DFT results

monoclinic Cu₇Al₃ (No. 12) was studied in PET-OMat-S (machine-learned potential), where its volume equals 12.6 Å³ per atom.
tetragonal CoAuSn₄ (No. 123) was studied in r2SCAN+rVV10, where its volume equals 21.8 Å³ per atom.
Within PET-OMAD-S (machine-learned potential), triclinic BaSn₂Te₃ (No. 2) is found to have a volume of 35.2 Å³ per atom.
BaPb3Ti2Nb2O12 (I4mm) was studied in MACE-MPA-0 (machine-learned potential), where its volume equals 13.7 Å³ per atom.
orthorhombic potassium monophosphide (No. 19) was studied in r2SCAN, where its volume equals 27.9 Å³ per atom. In experiments on it, the volume is 27.59 Å³/atom (diffraction).
Within r2SCAN, monoclinic SnGe₄Si (No. 8) is found to have a volume of 24.1 Å³ per atom.
Within HSE06, RbK2H2F (I4/mmm) is found to have a volume of 22.8 Å³ per atom.
Within BEEF-vdW, rhombohedral Zr₂Nb₃Fe (No. 166) is found to have a volume of 18.7 Å³ per atom.